Simulation summary

SevenNet-l3i5 (machine-learned potential) gives rhombohedral AlGaB3N5 (space group R3m) (-0.75% equibiaxial strain in (0001)) an energy relative to the unstrained structure of 1.780 meV/atom and an average in-plane stress (tensile positive) of -4.895 GPa. LAK gives tetragonal scandium aluminum nitride (Sc2AlN3) (space group I4/mmm) (+2% equibiaxial strain in (001)) a calculated E_g of 0.9 eV. BEEF-vdW gives NiAu4Ag (space group P4/mmm) a volume of 17 A^3/atom. GGA-PBEsol predicts that YCu3Ga2 (space group Cmmm) (remark: without LO-TO splitting) has a highest phonon wavenumber at q = 0 (without LO–TO splitting) of 279 cm^-1. r²SCAN predicts that Li2ZnCl2Br2 (space group Cmmm) (remark: without LO-TO splitting) has a highest phonon wavenumber at q = 0 (without LO–TO splitting) of 329 cm^-1. GGA-PBEsol predicts that rhombohedral GeSn9 (space group R3m) (+3% (0001) biaxial strain, out-of-plane dimension fixed) has a calculated E_g of 0.0 eV. LDA predicts that orthorhombic Hf-Pd-Sn compound HfPdSn (space group Cmcm) has a D(E) averaged from about 0.4 eV below to about 0.4 eV above E_F of 0.621 states/eV per atom. r²SCAN predicts that Ti2N (space group P-3m1) (+1.2% shear strain between [11-20] and [1-100]) (remark: without LO-TO splitting) has a highest phonon wavenumber at q = 0 (without LO–TO splitting) of 582 cm^-1. r²SCAN predicts that rhombohedral lanthanum scandium oxide (LaScO3) (space group R3c) (remark: without LO-TO splitting) has a highest phonon wavenumber at q = 0 (without LO–TO splitting) of 693 cm^-1. r²SCAN gives gamma-Rh2SrAs2 (uniaxially strained by +2.4% along [001]) a length of lattice vector a of 4.012 Å, a lattice parameter c of 12.51 Å, a density ρ of 7.312 g/cm3, a nearest-neighbor distance averaged over all atoms of 2.623 Å, a minimum distance from As to its nearest neighbors of 2.449 Å and a maximum distance from As to its first-shell neighbors of 2.449 Å. As measured, unstrained Rh2SrAs2 (I4/mmm) has a = 4.112, c = 11.431 Å (single crystal, single-crystal X-ray diffraction). r²SCAN gives monoclinic francium rubidium potassium hydride (FrRbKH3) (space group C2/m) an E_form of -0.2 eV per atom. HSE predicts that monoclinic Hg3NI3 (space group Pm) has a calculated min. direct gap of 0.726 eV.